Calculated properties

crystal; symmetry; system; method; remark; result; measured
Mg2PBr; R3m; Ge substituting for P, 1 in 7; PBE; -; "total spin moment per cell 1 μB; maximum local spin moment 0.219 μB"; -
In₂CTe; R3m; -; PET-MAD-S 1.6 (machine-learned potential); -; bulk modulus B_0 56 GPa; -
Co₂Ni₂PtCuAl₆; Pmm2; -; r²SCAN; doubtful: it includes the strain energy of another functional's geometry; ΔE_mix vs. Pmm2 Co₂Ni₃CuAl₆ and Pmm2 Co₂Pt₃CuAl₆ -7.850 meV atom⁻¹; -
MnBi (manganese bismuthide); -; (101̄0)-cut slab, thickness ~11 Å, P replacing the outermost Bi atoms; PBE; -; work function Φ 4.6 eV; -
Ni₂AuAg; C2/m; -; PBE; -; "cell parameter a 8.848 angstrom; b-axis length 2.773 angstrom; cell length c 4.816 angstrom; ρ 12.06 g cm⁻³; mean nearest-neighbor separation 2.689 angstrom; lattice parameter β (conventional cell) 100.3 deg"; -
MoP (molybdenum monophosphide); P6₃/mmc; -; PBEsol; -; "mean density of states in a window of roughly ±0.2 eV centred on E_F 0.414 states/eV per atom; average v_F 6.155 10⁵ m/s"; -
HfTaTe₄; P3̄m1; Ti replacing Hf, 1 of 4 replaced; PBE+D3(BJ); -; substitutional energy 0.3 eV; -
CoCu₂; P3̄m1; -; EAM (force field); -; softest optical mode frequency at q = 0 (negative if unstable) 94.38 cm-1; -
HP3-silicon(IV) sulfide(1 1 0); -; t_film = 11.7 Å; r²SCAN; -; ionization energy 7.0 eV; -
GaAlNP(112̄0); P3m1; t_film = 3.5 Å; PBE; -; E_vac − E_CBM 3.1 eV; -
C (carbon); R3̄m; 2D form, 1 ML; rev-vdW-DF2; -; cleavage energy 0.3 J m-2; -
ScAlIn₂O₆; R3; -; r²SCAN; -; volume per atom 11 Å^3/atom; -
Si₂CGe; P3m1; -; PBE; -; "cell parameter a 3.463 angstrom; cell length c 5.955 angstrom; ρ 3.780 g cm⁻³; mean nearest-neighbor separation 2.049 angstrom; shortest interatomic distance 1.921 angstrom"; -
TiMoWSnS₈; P1̄; -; r²SCAN; -; mean density of states in a window of roughly ±0.4 eV centred on E_F 0.434 states/eV per atom; -
Cd₃SSeTe(1 0 0); Imm2; t_film = 4.4 Å; PBEsol; doubtful: it includes the strain energy of another functional's geometry; surface energy σ 0.3 J m-2; -
CuPt-ordered InP₀.₅As₀.₅(112̄0); -; t_film = 4.2 Å; HSE06@PBE; -; ionization energy 5.6 eV; -
HfTaNb2C4; P4mm; neutral Nb vacancy (site 1 of 2), 32-atom cell; PBEsol; -; mean density of states in a window of roughly ±0.4 eV centred on E_F 0.285 states/eV per atom; -
TaWMoAs2P; Cm; -; r²SCAN; -; mean density of states in a window of roughly ±0.4 eV centred on E_F 0.417 states/eV per atom; -
HgZn4Se3Te2; R3m; -; Stillinger-Weber (force field); -; volume per atom 26 Å^3/atom; -
GaSe (gallium(II) selenide); P6̄m2; Si replacing Ga (site 2 of 2), 1 of 16 replaced; r2SCAN+D3(BJ); doubtful: the moment doesn't fit the electron count, so bands are partly filled on this k-mesh; "total spin moment per cell 0.772 μB; maximum local spin moment 0.063 μB"; -
ordered ZnS₀.₇₅Se₀.₂₅; Pm; In replacing Zn (site 1 of 4), with 25% indium; PBEsol; -; "cell parameter a 6.633 angstrom; b-axis length 3.892 angstrom; cell length c 6.825 angstrom; average nearest-neighbor distance at the 4-coordinate dopant site 2.634 angstrom; change in average atomic volume 9.823 %"; -
zirconium sulfocarbide MAX phase(112̄0); -; t_film = 5.1 Å; revPBE; -; mean density of states in a window of roughly ±0.2 eV centred on E_F 0.406 states/eV per atom; -
WVO₄; Cmmm; -; PET-OMat-S (machine-learned potential); doubtful: it relaxed to a cell whose proportions differ from the given one's by over 8%; bulk modulus B_0 211 GPa; -
Mg₂SnZn₃S₃Se₃(101̄0); P31m; t_film = 6.0 Å; PBE; -; theoretical minimum vertical band gap 1.566 eV; -
ordered PbZr₀.₅Ti₀.₅O₃; Pm; F replacing O (next to 2 Zr), 1 of 18 replaced; PBE; -; substitutional energy -0.2 eV; -
RuNi; -; (100)-cut slab, ~8 Å slab cut parallel to {111} of the cubic parent structure, with Rh occupying the outermost Ni sites; LDA; -; work function Φ 5.6 eV; -
fcc palladium; -; neutral monovacancy, 27-atom cell, μ_i = μ_i(pure element); MACE-MPA-0 (machine-learned potential); -; defect formation energy 1.2 eV; Pd (Fm-3m): vacancy formation energy 1.85 eV (by positron annihilation)
ordered Au₂PbAsP₀.₅Sb₀.₅; Cm; -; RPBE; doubtful: it includes the strain energy of another functional's geometry; ΔE_mix vs. Cm Au₄Pb₂P₃Sb and Cm Au₄Pb₂As₃Sb 7.146 meV atom⁻¹; -
ZrSn3O8; R-3; -; r2SCAN+rVV10; -; theoretical band-gap energy 3.0 eV; -
L10 NiCu; -; -; MEAM (force field); -; volume per atom 11 Å^3/atom; -
BiSb5Se3Te6; Cm; neutral Te vacancy (site 5 of 6), 45-atom cell, from the pure elements; r2SCAN+D4; doubtful: it includes the strain energy of another functional's geometry; defect formation energy 1.6 eV; -
HfZrO4; Pmmn; (010) surface, 7.1 Å film; PBEsol; -; ionization energy 5.8 eV; -